Simulation summary

When 2H-CuInO2 (space group P63/mmc) is calculated with PBEsol (remark: without LO-TO splitting), the highest zone-center phonon is 710 cm⁻¹. In experiments on CuInO2 (3-layer polytype, R-3m), the highest zone-centre phonon is 678 cm⁻¹ (powder, Raman). When trigonal WSSe (space group P-3m1) is calculated with PET-MAD-S 1.6+D3(BJ) (machine-learned potential) (remark: without LO-TO splitting), the highest zone-center phonon is 417 cm⁻¹. Measurements on WSSe (Janus 2H-type monolayer, P3m1) find a highest zone-centre phonon of 423 cm⁻¹ (monolayer, 10 K, Raman). We ran MACE-MPA-0 (machine-learned potential) on trigonal HfSnTiN₃ (space group P3m1) (remark: without LO-TO splitting) and found that its highest zone-center phonon is 553 cm⁻¹. We ran SevenNet-0 (machine-learned potential) on cubic ordered Sn₀.₅Si₀.₅O₂ (space group F-43m) (remark: without LO-TO splitting) and found that its highest zone-center phonon is 1045 cm⁻¹. We ran optB88-vdW on 2H-tungsten diselenide ((0001) biaxial strain, ε = -2.4%) (remark: without LO-TO splitting) and found that its highest zone-center phonon is 302 cm⁻¹. In the lab, unstrained WSe2 (P63/mmc) shows a highest zone-centre phonon of 310 cm⁻¹ (resonant Raman scattering). When rhombohedral NbMo₃ (space group R-3m) is calculated with MACE-MPA-0 (machine-learned potential) (remark: without LO-TO splitting), the highest zone-center phonon is 244 cm⁻¹. When cubic CsKNiF₆ (space group F-43m) is calculated with PBEsol (remark: without LO-TO splitting), the highest zone-center phonon is 632 cm⁻¹. We ran PBE+U on trigonal ordered Mg₀.₅Zn₀.₅O (space group P3m1) (remark: without LO-TO splitting) and found that its highest zone-center phonon is 527 cm⁻¹. We ran PET-MAD-S 1.6 (machine-learned potential) on orthorhombic AlCu (space group Pmmn) ((010) biaxial strain, ε = +3.6%) (remark: without LO-TO splitting) and found that its highest zone-center phonon is 323 cm⁻¹. When orthorhombic TlGaPAs (space group Pmm2) is calculated with PBEsol (remark: without LO-TO splitting), the highest zone-center phonon is 311 cm⁻¹. When rhombohedral Sr₂Hg₄CdAl (space group R-3m) is calculated with PET-OMAD-S (machine-learned potential) (remark: without LO-TO splitting), the highest zone-center phonon is 136 cm⁻¹. When hexagonal Na₆SbBi (space group P-6m2) (+1% axial strain along [1-100] at fixed cross-section) is calculated with PET-MAD-S 1.6 (machine-learned potential) (remark: without LO-TO splitting), the highest zone-center phonon is 199 cm⁻¹. We ran MACE-MPA-0 (machine-learned potential) on Al5N2P3 (space group Imm2) (remark: without LO-TO splitting) and found that its highest zone-center phonon is 616 cm⁻¹. When monoclinic ScYSi₂O₇ (space group C2) is calculated with r2SCAN (remark: without LO-TO splitting), the highest zone-center phonon is 1066 cm⁻¹. When trigonal Ga₅AlSb₆ (space group P3m1) is calculated with PET-OMAD-S (machine-learned potential) (remark: without LO-TO splitting), the highest zone-center phonon is 318 cm⁻¹. When 1T-tin diselenide (space group P-3m1) (sheared by +3.6% between the [1-100] and [0001] axes) is calculated with rev-vdW-DF2 (remark: without LO-TO splitting), the highest zone-center phonon is 236 cm⁻¹. When a sheet of WS2 (-2% biaxial strain in its plane) is calculated with SevenNet-0+D3(BJ) (machine-learned potential) (remark: without LO-TO splitting), the highest zone-center phonon is 423 cm⁻¹. We ran PET-OMAD-S (machine-learned potential) on tetragonal ordered Cd₀.₅Zn₀.₅S (space group P-4m2) (remark: without LO-TO splitting) and found that its highest zone-center phonon is 304 cm⁻¹. When trigonal GaAl₅P₃As₃ (space group P3m1) ((0001) biaxial strain, ε = -1%) is calculated with r2SCAN (remark: without LO-TO splitting), the highest zone-center phonon is 469 cm⁻¹. We ran PBE on trigonal AgCo₂ (space group P-3m1) (remark: without LO-TO splitting) and found that its highest zone-center phonon is 278 cm⁻¹. We ran r2SCAN on wurtzite copper(I) chloride (remark: without LO-TO splitting) and found that its highest zone-center phonon is 265 cm⁻¹. Measurements on CuCl (F-43m) find a highest zone-centre phonon of 166 cm⁻¹ (4.2 K, inelastic neutron scattering). When tetragonal Fe₂Co₃Pd₃ (space group P4mm) is calculated with PET-OMat-S (machine-learned potential) (remark: without LO-TO splitting), the highest zone-center phonon is 242 cm⁻¹. When YNi2B2Ge (space group I4/mmm) is calculated with PET-OMat-S (machine-learned potential) (remark: without LO-TO splitting), the highest zone-center phonon is 522 cm⁻¹. We ran MACE-MPA-0 (machine-learned potential) on orthorhombic In₄Ga₂As₃Sb₃ (space group Amm2) (remark: without LO-TO splitting) and found that its highest zone-center phonon is 167 cm⁻¹.